HSE06@PBE gives a free-standing 2D crystal of monoclinic ordered BiSbS1.5TeSe0.5 (space group Cm, #8) (layer count 2) a computed band gap of 0.82 eV.
r2SCAN gives a neutral Nd vacancy in a sheet of NdLaTe6 (32-atom cell) a D(E) averaged from about 0.4 eV below to about 0.4 eV above E_F of 0.552 states/eV per atom, a spin polarization around the Fermi energy of 14.44 %, a total magnetization of the cell of 9.089 μ_B and a maximum atom-resolved spin moment of 3.204 μ_B.
r2SCAN predicts that the (0 1 0) face of orthorhombic ordered Sn0.5Si0.5O2 (space group P21212, #18) (d_slab = 4.9 Å) has an average distance from each atom to its closest neighbor of 1.721 Å, a vertical distance between the film's topmost and bottommost nuclei of 4.412 Å and a shortest interatomic distance of 1.591 Å.
PBE gives the (11-20) surface of Mg3P2 (space group P-3m1) (12.4 Å film) an electron affinity (EA) of 3.32 eV.
PBEsol predicts that cubic BaPtSi (space group P213, #198) has a computed band gap of 0.00 eV.
PBEsol gives the (1 1 1) face of CaF2-type PtAl2 (d_slab = 13.6 Å) a surface energy γ of 1.31 J/m².
PBE+D3(BJ) gives the (10-11) face of trigonal Li2SnN2 (space group P-3m1, #164) (d_slab = 5.0 Å) an ionization potential (IP) of 3.23 eV.
LDA gives ZnCd2Sn3O6 (space group Cm) a hole eff. mass (directional harmonic avg.) of 0.310 mₑ.
WC predicts that the (1 1 0) face of orthorhombic ordered Ge0.5Si0.5O2 (space group C2221, #20) (d_slab = 10.0 Å) has an ionization potential (IP) of 8.07 eV.
PBE gives the (0 0 1) face of tetragonal Ta2NbC3 (space group I4/mmm, #139) (d_slab = 13.5 Å) an electron work function of 3.72 eV.
optB86b-vdW gives the (0 0 1) face of tetragonal rutile SnO2 (d_slab = 6.5 Å) an ionization potential (IP) of 7.05 eV. In experiments on SnO2 (rutile, P42/mnm), the ionisation energy is 8.5 eV.
PBE predicts that B1 LiH has a volume per atom of 8.0 Å^3/atom. In the lab, LiH (Fm-3m) shows a volume of 8.45 Å³/atom (diffraction).
PBEsol predicts that a neutral missing Si atom (next to 2 Nb, 4 Pt and 2 Si) in orthorhombic NbPt2Si3 (space group Pmc21, #26) (24-atom cell, μ_i = μ_i(pure element)) (remark: doubtful: it includes the strain energy of another functional's geometry) has a formation energy of 3.44 eV.
MEAM (force field) gives trigonal CSi3 (space group P3m1, #156) a volume per atom of 15.1 Å^3/atom.
PBE predicts that I replacing Cl in rocksalt AgCl (substituted fraction x = 1/16) has an a of 5.644 Å, a mean distance between the dopant and its 6 nearest neighbours of 2.929 Å and a volumetric strain based on volume per atom of 2.094 %.
PET-OMat-S (machine-learned potential) predicts that monoclinic ordered Cs0.5Rb0.5LuSe2 (space group C2/m, #12) has a bulk modulus K of 36 GPa.